DFT results

With DFT (PBEsol), we obtain for ErSi2 (P6/mmm) (-1% biaxial strain in the (0001) plane) a cell volume per atom of 17.6 Å³/atom. Calculations on monoclinic VCrSe$_2$ (No. 12) (+2% (001) biaxial strain) with SCAN yield a magnetic moment of 0.00 μ_B/atom. Calculations on anti-K2NiF4-type Ca$_4$As$_2$O (uniaxially strained by +1% along [001]) with DFT (PBEsol) (remark: without LO-TO splitting) yield a top zone-centre optical mode of 433 cm-1. With PW91, we obtain for tetragonal Al$_3$NP$_2$ (No. 119) (remark: without LO-TO splitting) a top zone-centre optical mode of 523 cm-1. When unstrained Cs2SnCl6 (Fm-3m) is measured, the volume is 30.78 Å³/atom (diffraction). With PET-OMat-S (machine-learned potential), we obtain for vacancy-ordered double perovskite Cs$_2$SnCl$_6$ (+2.4% (001) biaxial strain) a cell volume per atom of 35.5 Å³/atom. Calculations on tetragonal Bi$_2$S$_2$Te (No. 109) with MACE-MPA-0+D3(BJ) (machine-learned potential) yield a lowest zone-center optical phonon frequency (negative if imaginary) of -36.83 cm-1. Calculations on hexagonal close-packed Pt (+4.5% (0001) biaxial strain) with DFT (PBE) (remark: doubtful) yield a DOS within ~0.2 eV of E$_F$ of 2.380 states/eV per atom. Calculations on rhombohedral Ga$_3$Al$_4$P$_7$ (No. 160) (R3m atomic arrangement with 14% mixed pairs) with DFT-LDA (remark: doubtful: it includes the strain energy of another functional's geometry) yield a formation energy of -0.52 eV per atom. With DFT (PBE), we obtain for orthorhombic Hf$_3$TiO$_8$ (No. 71) (+0.75% (001) biaxial strain) (remark: doubtful) an electron band mass of 1.45 m0. Calculations on orthorhombic MgZnO$_2$ (No. 59) (uniaxially strained by +1.2% along [001]) with rigid-ion Morse (force field) yield a cell volume per atom of 9.3 Å³/atom. With rev-vdW-DF2, we obtain for trigonal PbReSe$_4$ (No. 156) (under an applied pressure of 1.5 GPa) a cell volume per atom of 22.9 Å³/atom. With DFT (PBE), we obtain for hexagonal Rb$_4$CuPBr$_3$ (No. 187) a cell volume per atom of 42.2 Å³/atom. Calculations on rhombohedral HfSi$_2$N$_4$ (No. 160) with r²SCAN+rVV10 (remark: doubtful) yield a hole effective mass (harmonic mean over directions) of 0.848 m0. As measured, AuSn (P63/mmc) has a = 4.31, c = 5.5 Å (NiAs type, composition may deviate from nominal) and a density of 11.833 g/cm³ (287.8 K, specific gravity of alloy at this composition). Calculations on delta-AuSn (No. 194) with DFT (r2SCAN) yield a lattice constant a of 4.358 Å, a c lattice constant of 5.599 Å, a mass density of 11.39 g/cm3 and a nearest-neighbor distance averaged over all atoms of 2.839 Å. Calculations on orthorhombic Al$_3$B$_5$Ge (No. 38) with RPBE yield a DOS within ~0.2 eV of E$_F$ of 0.194 states/eV per atom. With DFT (PBE), we obtain for PbSrTi2O6 (P4mm) (+3% uniaxial strain along [110]) a calculated E$_g$^dir of 2.268 eV. With DFT (PBE), we obtain for LuYSn6 (P4/mmm) a DOS within ~0.2 eV of E$_F$ of 0.513 states/eV per atom. Calculations on tetragonal MnFePd$_6$ (No. 123) (-1.5% (001) biaxial strain) with DFT (PBEsol) yield a magnetic moment of 1.09 μ_B/atom. With DFT (PBEsol), we obtain for a nanosheet of CuSn$_3$O$_4$ (+6% in-plane uniaxial strain perpendicular to the shortest lattice vector, other dimensions fixed) a DOS within ~0.2 eV of E$_F$ of 0.230 states/eV per atom, a spin polarization ratio near the Fermi energy of 1.52 %, a largest on-site spin moment of 0.343 μB, a total energy per atom referenced to zero strain of 27.25 meV/atom and an in-plane uniaxial stress (+ tensile, − compressive) of 4.002 N/m. Calculations on Fe3Co4Ni (Amm2) with DFT (PBEsol) yield a DOS within ~0.2 eV of E$_F$ of 1.013 states/eV per atom, a spin polarization ratio near the Fermi energy of -52.66 % and a largest on-site spin moment of 2.444 μB. With PBE+U, we obtain for K2La2V3O10 (I4/mmm) a cell volume per atom of 13.3 Å³/atom. Calculations on trigonal Ni$_2$SeTe (No. 164) with PET-OMat-S (machine-learned potential) yield a lowest zone-center optical phonon frequency (negative if imaginary) of 38.95 cm-1. With PBE0, we obtain for rhombohedral Sc$_3$AlN$_4$ (No. 166) a calculated band gap of 1.98 eV. With DFT-LDA, we obtain for cubic Ge$_3$N$_4$ (No. 220) a calculated E$_g$^dir of 2.013 eV. With WC, we obtain for monoclinic RuPd$_2$NiSi$_8$ (No. 8) a DOS within ~0.4 eV of E$_F$ of 0.266 states/eV per atom. With DFT (r2SCAN), we obtain for tetragonal Li$_6$O$_2$ClBr (No. 123) (+2% (001) biaxial strain) (remark: without LO-TO splitting) a top zone-centre optical mode of 595 cm-1. With DFT (PBE), we obtain for ScCoPd (Imma) a DOS within ~0.2 eV of E$_F$ of 0.867 states/eV per atom, a spin polarization ratio near the Fermi energy of -34.11 % and a largest on-site spin moment of 1.215 μB. When SiC (P63mc) is measured, the band gap is 3.2 eV (2H). Calculations on 2H-SiC (No. 186) (initial structure: wurtzite) with DFT (PBE) yield a calculated band gap of 2.34 eV. Calculations on TiSiO4 (F-43m) with DFT (r2SCAN) (remark: doubtful) yield a hole effective mass (harmonic mean over directions) of 1.649 m0. Experiment gives unstrained Se (trigonal, P3121) a highest zone-centre phonon of 233 cm⁻¹ (vibrational spectroscopy). With PBE+D3(BJ), we obtain for trigonal Se (No. 154) (+0.8% (0001) biaxial strain) (remark: without LO-TO splitting) a top zone-centre optical mode of 204 cm-1. Calculations on Ga2AlSb3 (P3m1) with DFT (PBE) yield a cell volume per atom of 30.0 Å³/atom. With AM05, we obtain for monoclinic ZrPtPd$_2$Ge$_2$ (No. 10) (remark: doubtful: it includes the strain energy of another functional's geometry) a formation energy of -0.54 eV per atom.